HSE06 gives ordered Sn0.5Si3.5C [Cm, #8] (-0.8% biaxial strain in the (001) plane) (remark: doubtful) a computed lowest direct bandgap of 0.781 eV.
evGW0@PBEsol predicts that Pb3SeTe2 [P-3m1, #164] has a computed lowest direct bandgap of 1.031 eV.
M08-HX gives BTe [Fmm2, #42] (+3.38% shear strain between [010] and [100]) (remark: doubtful: the k-points may have missed a band edge, or a crossing of bands) a computed lowest direct bandgap of 5.303 eV.
DD-RSH-CAM predicts that PtHf2S6 [P-3m1, #164] has a computed lowest direct bandgap of 2.166 eV.
PBEsol gives Bi4Sc2Ba3 [C2/m, #12] (+1.5% biaxial strain in the (100) plane, other dimensions held) a computed lowest direct bandgap of 0.346 eV.
evGW@r2SCAN gives Cd4SnSiO8 [P2/m] a computed lowest direct bandgap of 2.394 eV.
r2SCAN0 gives SnZnCu2S4 [I-4, #82] (at 16 GPa) a computed lowest direct bandgap of 2.803 eV.
B1WC predicts that orthorhombic PbCsBr3 has a computed lowest direct bandgap of 3.861 eV.
mTASK predicts that C18H10Cl2O2S2 [P21/c] has a computed lowest direct bandgap of 1.730 eV.
DD-RSH-CAM gives ordered BeS0.5Se0.5 [I-42d, #122] (-1% biaxial strain in the (100) plane) a computed lowest direct bandgap of 4.009 eV.
optB86b-vdW gives BiBaBS4 [C2/m, #12] a computed lowest direct bandgap of 2.100 eV. Experimentally, it has a band gap of 2.34 eV (experimental value quoted from Geng et al.).
HSE06 predicts that SnFeLaBaO6 [Pc, #7] (spins alternating (001) planes) has a computed lowest direct bandgap of 3.389 eV and a maximum spin magnetic moment on a single atom of 4.203 μB.
HSE06 predicts that ZrIn2Cl6 [P-31m, #162] (at 6 GPa) has a computed lowest direct bandgap of 1.807 eV.
OFR2 gives CaGe2S3 [P-3m1, #164] a computed lowest direct bandgap of 0.850 eV.
r2SCAN0 predicts that TiZr2S3Se3 [R3, #146] (+1% uniaxial strain along [11-20]) has a computed lowest direct bandgap of 2.355 eV.
TM gives BeCaO2 [I-42d] a computed lowest direct bandgap of 4.792 eV.
HISS predicts that C10H16N2O2 [P-1] (at 1.5 GPa) has a computed lowest direct bandgap of 4.475 eV.
TASK gives InSe [Pnnm, #58] a computed lowest direct bandgap of 1.917 eV. In the lab, InSe (rhombohedral, R3m) shows a smallest direct gap of 1.35 eV.
r2SCAN0 gives AgSrTeCl [P4/nmm, #129] a computed lowest direct bandgap of 3.299 eV.
DSH gives MoPbO4 [I4_1/a, #88] (at 16 GPa) a computed lowest direct bandgap of 3.099 eV.
HSE06 gives C24H10F24N10Ir2 [P-1] a computed lowest direct bandgap of 4.299 eV.
SOGGA11 predicts that AgSr2LiP2 [P-6m2, #187] (on the lattice of LiBa2AgP2) (remark: doubtful: the gap is so narrow that the bands may be crossed or inverted) has a computed lowest direct bandgap of 0.131 eV.
GLLB-SC predicts that ZnTe [P6_422, #181] has a computed lowest direct bandgap of 0.738 eV. As measured, ZnTe (cubic, F-43m) has a band gap of 2.2 eV (298 K).
HSE06@PBE gives InAl5N6 [P3m1] (-3% biaxial strain in the (0001) plane) a computed lowest direct bandgap of 2.311 eV.